First-principles data

* In3GaSe3S in Pm, sheet, 2 layers: r2SCAN+rVV10 (remark: doubtful) electron affinity 4.47 eV
* rutile TiO2, (100) face, 6.9 Å thin film: GGA-PBEsol surface energy per unit area 0.92 J/m²; vs lab value: TiO2 (rutile, P42/mnm): mean surface energy 2.2 J/m² (surface enthalpy)
* monoclinic SnGe2Si2 in Cm: r²SCAN formation energy from the elements 0.08 eV per atom
* spinel CdIn2O4 in Fd-3m, neutral interstitial indium, 28-atom cell, chemical potentials of the pure elements: PBE+D3(BJ) (remark: doubtful: it includes the strain energy of another functional's geometry) formation enthalpy 2.81 eV
* theta-TaN, (11-20) face, 7.3 Å thin film: r²SCAN electronic DOS in a window of about ±0.2 eV centered on the Fermi energy 0.487 states/eV per atom
* rock-salt HfN in Fm-3m: PW91 electronic DOS in a window of about ±0.4 eV centered on the Fermi energy 0.316 states/eV per atom
* cubic Ru2CoSn in Fm-3m: GGA-PBEsol electronic DOS in a window of about ±0.4 eV centered on the Fermi energy 1.352 states/eV per atom, spin polarization near the Fermi level -23.72 %, maximum site-projected spin moment 1.903 μ_B
* tetragonal SrTiO3 in I4/mcm: GGA-PBE theoretical VBM–CBM gap 1.99 eV; vs lab value: band gap 3.26 eV (perovskite, single crystal, 3 K, optical absorption)
* wurtzite MgTe, neutral missing magnesium atom, periodic cell with 36 atoms: PBE0 theoretical maximum gap around the Fermi energy 2.482 eV, theoretical energy of the lowest unoccupied state relative to the highest occupied state 0.855 eV, cell spin magnetic moment 2 μ_B, maximum site-projected spin moment 0.298 μ_B; vs lab value: undoped MgTe (β, wurtzite, P63mc): band gap 3.49 eV (direct)
* WC-type NbN, (11-20) face, 5.9 Å thin film: SevenNet-0 (machine-learned potential) surface energy per unit area 2.14 J/m²
* monoclinic Au2Cu5 in C2/m: PET-OMat-S (machine-learned potential) formation energy from the elements -0.01 eV per atom
* orthorhombic Au4PbSiP4 in Amm2: PET-MAD-S 1.6 (machine-learned potential) highest Γ-point phonon frequency of the simulation cell 508.1 cm⁻¹